Simulation summary

compound	symmetry	system	functional	remark	result	measured
Ba2Zr2AsP	Imma	-	r2SCAN	-	V/N 32.8 Å^3/atom	-
Mg5ZnTe6	P-31m	-	PBEsol	-	lowest Γ-point phonon frequency excluding acoustic modes (imaginary reported as negative) 42.70 cm-1	-
MgZn7O8	P3m1	+3% biaxial strain parallel to (0001), zero out-of-plane strain	vdW-DF-C09	-	computed bandgap 1.11 eV	-
BaB2GeO6	R-3	+1.5% uniaxial strain along [0001]	r2SCAN	-	lowest Γ-point phonon frequency excluding acoustic modes (imaginary reported as negative) 101.9 cm-1; average high-frequency dielectric constant 3.088; directionally averaged long-wavelength refractive index 1.757; birefringence n∥ − n⊥ relative to the optic axis -0.084	-
CrAg3S4	P-43m	-	HSE06	-	computed bandgap 0.00 eV	-
In2Al2SSe3	Cm	-	HSE06+D3	-	avg. distance from Al to its 4 NNs 2.453 angstrom	-
Ru	-	uniaxial strain ε = +1% along [1-100]	EAM (force field)	-	V/N 13.7 Å^3/atom	unstrained Ru (P63/mmc): volume 13.55 Å³/atom (diffraction)
Pb2Ge3SeTe4	Imm2	-	HISS	-	V/N 30.2 Å^3/atom	-
SnSeS4	P2/m	at a pressure of 8 GPa	LDA	-	computed direct band gap 1.231 eV	-
Ag3Al5	Pmm2	-	EAM (force field)	-	bulk modulus K 103 GPa	-
Al4SnO8	C2/m	-	PBEsol	without LO-TO splitting	highest-frequency Γ mode without LO–TO splitting 843 cm-1	-
MgY3Si2	P4/mmm	-	LDA	-	N(E) within ~0.4 eV of EF 0.907 states/eV per atom	-